Simulation summary

- ordered Si₀.₅Ge₀.₅ in No. 164: DFT-LDA volume per atom 20.9 Å^3/atom
- BaCdPt₄ in No. 216, +1% biaxial strain in the (001) plane: r2SCAN meta-GGA volume per atom 19.7 Å^3/atom
- AuNb₃ in No. 123: DFT-LDA volume per atom 17.1 Å^3/atom [lab value: AuNb3 (Pm-3n): volume 17.56 Å³/atom (diffraction)]
- GaRhSr in No. 129, +1.5% biaxial strain in the (001) plane: HSE06 hybrid DFT volume per atom 24.7 Å^3/atom
- ordered In₀.₅Ga₀.₅P₀.₂₅As₀.₇₅ in No. 160, at 1 GPa: r2SCAN meta-GGA volume per atom 24.6 Å^3/atom
- Co₂Nb in No. 71: PET-OMat-S (machine-learned potential) volume per atom 13.1 Å^3/atom [lab value: Co2Nb (Fd-3m): volume 12.95 Å³/atom (diffraction)]
- theta-NTa in No. 187, +0.75% biaxial strain in the (10-10) plane: HSE06 hybrid DFT volume per atom 10.8 Å^3/atom [lab value: unstrained NTa (P-6m2): volume 10.78 Å³/atom (diffraction)]
- Ba₂IPt in No. 11: DFT (PBEsol) volume per atom 34.9 Å^3/atom
- ordered In₀.₅Al₀.₅N in No. 156, +0.5% uniaxial strain along [0001]: LAK volume per atom 13.3 Å^3/atom
- InMgRh₂ in No. 225: PET-OMat-S (machine-learned potential) volume per atom 16.0 Å^3/atom
- Sn2GeSiO8 in Imm2: r2SCAN meta-GGA volume per atom 10.3 Å^3/atom
- ordered SnSi₁.₅Ge₀.₅C₂ in No. 119: HSE06 hybrid DFT volume per atom 14.3 Å^3/atom
- tetragonal LiO₂Y: r²SCAN+D3(BJ)-ATM volume per atom 12.6 Å^3/atom [lab value: LiO2Y (P21/c): volume 12.87 Å³/atom (diffraction)]
- MoNbW₄ in No. 12, +1.5% uniaxial strain along [010]: r2SCAN meta-GGA volume per atom 16.2 Å^3/atom
- CPb₈Si₇ in No. 160: r2SCAN meta-GGA volume per atom 28.4 Å^3/atom
- MgN₂Si in No. 122, at 15 GPa: PET-OMat-S+D3(BJ) (machine-learned potential) volume per atom 9.7 Å^3/atom
- MgO₂ in No. 63: TM volume per atom 10.1 Å^3/atom
- Cu2InGaTe2Se2 in Fmm2: HSE06 hybrid DFT volume per atom 26.2 Å^3/atom
- InSbSe₃ in No. 36, -1.5% uniaxial strain along [100]: DFT-LDA volume per atom 25.5 Å^3/atom
- K3O4Br in I4/mmm: r²SCAN-L volume per atom 22.1 Å^3/atom
- CsLiMgS₂ in No. 119: PET-OMAD-S (machine-learned potential) volume per atom 23.9 Å^3/atom
- AlGa₂P₃ in No. 186: AM05 volume per atom 20.3 Å^3/atom
- GeTe₄Zn₂ in No. 121, +0.75% uniaxial strain along [100]: DFT (PBEsol) volume per atom 29.8 Å^3/atom
- AsPTe₃ in No. 8: r²SCAN+D3(BJ) volume per atom 28.3 Å^3/atom